| formula | symmetry | functional | remark | Pugh's ductility index (B/G) | longitudinal speed of sound [km/s] | transverse sound velocity [km/s] | average acoustic velocity [km/s] | θ_D [K] | minimal lattice thermal conductivity (k_min) [W/(m K)] | measured |
|---|---|---|---|---|---|---|---|---|---|---|
| trigonal calcium silver iridium fluoride CaAgIrF6 | P-31c | DFT-r2SCAN | - | 3.98 | 3.16 | 1.37 | 1.55 | 187 | 0.54 | - |
| rhombohedral ScHfPSe | R3m | DFT-r2SCAN | metallic, and in good metals electrons carry most of the heat | 1.77 | 5.11 | 2.90 | 3.23 | 358 | 0.84 | - |
| triclinic Bi2Te7Cl8 | P-1 | r2SCAN+rVV10 | - | 2.10 | 2.69 | 1.45 | 1.62 | 155 | 0.32 | - |
| Ca3Ga3Al2 | Cmcm | DFT-r2SCAN | metallic, and in good metals electrons carry most of the heat | 1.38 | 5.41 | 3.29 | 3.63 | 382 | 0.83 | - |
| monoclinic Ba-Au-Zn compound Ba5Au5Zn2 | C2/m | DFT-r2SCAN | metallic, and in good metals electrons carry most of the heat | 2.84 | 2.41 | 1.18 | 1.33 | 126 | 0.27 | - |
| Zr2NbGa2 | P4/mbm | DFT-r2SCAN | metallic, and in good metals electrons carry most of the heat | 1.52 | 5.73 | 3.39 | 3.76 | 420 | 0.98 | - |
| monoclinic Fe2AsS3 | Pm | DFT-r2SCAN | - | 1.21 | 7.33 | 4.59 | 5.06 | 622 | 1.6 | - |
| pyrochlore In2Ir2O7 | - | DFT-r2SCAN | - | 2.45 | 5.90 | 3.03 | 3.40 | 450 | 1.3 | - |
| Ti4Ru3Ir | Pmmm | DFT-r2SCAN | metallic, and in good metals electrons carry most of the heat | 2.09 | 6.25 | 3.38 | 3.77 | 460 | 1.2 | - |
| cubic Cr-Fe-Al compound CrFeAl2 | Fm-3m | DFT-r2SCAN | metallic, and in good metals electrons carry most of the heat | 1.32 | 6.99 | 4.29 | 4.73 | 601 | 1.6 | - |
| tetragonal tantalum manganese aluminum boride Ta2Mn5AlB2 | P4/mbm | DFT-r2SCAN | metallic, and in good metals electrons carry most of the heat | 1.50 | 6.06 | 3.60 | 3.99 | 524 | 1.4 | - |
| V2Pd5Pt5 | C2/m | DFT-r2SCAN | metallic, and in good metals electrons carry most of the heat | 2.57 | 4.65 | 2.35 | 2.64 | 320 | 0.87 | - |
| orthorhombic strontium magnesium vanadium fluoride SrMg2VF8 | Cmmm | r2SCAN+U | - | 2.65 | 6.13 | 3.07 | 3.45 | 434 | 1.2 | - |
| tetragonal rubidium potassium palladium fluoride RbK2PdF5 | P4/mbm | DFT-r2SCAN | - | 2.10 | 3.66 | 1.98 | 2.21 | 252 | 0.62 | - |
| AgCo(SO4)2 | P-1 | r2SCAN+U | - | 1.75 | 4.28 | 2.44 | 2.71 | 356 | 0.99 | - |
| monoclinic La2Mn2Ge2C | C2/m | DFT-r2SCAN | metallic, and in good metals electrons carry most of the heat | 1.46 | 4.86 | 2.90 | 3.21 | 355 | 0.82 | - |
| 4H-SnSe2 | P63mc | r2SCAN+rVV10 | - | 1.59 | 3.20 | 1.87 | 2.07 | 208 | 0.44 | SnSe2 (1T, CdI2-type, P-3m1): Debye temperature 180 K (powder, calorimetric, low-temperature heat capacity) |
| trigonal Sb4SiTe7 | P-3m1 | r2SCAN+rVV10 | - | 1.45 | 3.22 | 1.93 | 2.14 | 202 | 0.40 | - |
| monoclinic C4H3KN2O4 | C2/c | r2SCAN+rVV10 | - | 2.72 | 3.65 | 1.81 | 2.03 | 271 | 0.81 | - |
| monoclinic strontium vanadium fluoride SrVF7 | P21/m | DFT-r2SCAN | - | 1.96 | 4.84 | 2.67 | 2.97 | 384 | 1.1 | - |
| tetragonal Pd-In-Ga compound Pd6InGa | P4/mmm | DFT-r2SCAN | metallic, and in good metals electrons carry most of the heat | 4.62 | 4.40 | 1.81 | 2.04 | 245 | 0.72 | - |
| orthorhombic La-Y-Bi compound La3YBi4 | Cmmm | r2SCAN+rVV10 | metallic, and in good metals electrons carry most of the heat | 1.72 | 3.49 | 2.00 | 2.22 | 202 | 0.39 | - |
| tetragonal Mn(BH4)2 (manganese borohydride) | I41/acd | DFT-r2SCAN | - | 2.45 | 5.51 | 2.83 | 3.17 | 471 | 1.6 | - |
| rhombohedral Sc-Mg-Pd compound ScMg3Pd3 | R3m | DFT-r2SCAN | metallic, and in good metals electrons carry most of the heat | 3.25 | 4.57 | 2.14 | 2.40 | 273 | 0.71 | - |
| BaPtCuBi2 | P21/m | r2SCAN+rVV10 | metallic, and in good metals electrons carry most of the heat | 2.95 | 3.10 | 1.50 | 1.68 | 170 | 0.39 | - |
| rhombohedral Nb-Cr-Ga compound Nb2Cr3Ga | R-3m | DFT-r2SCAN | metallic, and in good metals electrons carry most of the heat | 2.30 | 6.55 | 3.44 | 3.85 | 475 | 1.3 | - |
| tetragonal Ca-Al compound Ca9Al4 | I4/m | DFT-r2SCAN | metallic, and in good metals electrons carry most of the heat | 2.05 | 5.01 | 2.73 | 3.04 | 287 | 0.58 | - |
| monoclinic C3H3NO2S2 | P21/c | r2SCAN+rVV10 | - | 2.06 | 3.81 | 2.07 | 2.31 | 302 | 0.86 | - |
| cubic strontium manganese germanide Sr3Mn4Ge4 | I-43m | DFT-r2SCAN | metallic, and in good metals electrons carry most of the heat | 1.48 | 4.38 | 2.61 | 2.89 | 304 | 0.67 | - |
| tetragonal Zr-Pd-Au compound Zr8Pd3Au | P4/mmm | DFT-r2SCAN | metallic, and in good metals electrons carry most of the heat | 2.62 | 4.79 | 2.41 | 2.70 | 295 | 0.72 | - |
| TbCuB5O10 | Ibam | DFT-r2SCAN | - | 2.19 | 7.20 | 3.84 | 4.28 | 594 | 1.8 | - |
| hexagonal Ba3Sr4(BO3)3F5 | P63mc | DFT-r2SCAN | - | 1.94 | 5.10 | 2.82 | 3.14 | 382 | 1.0 | - |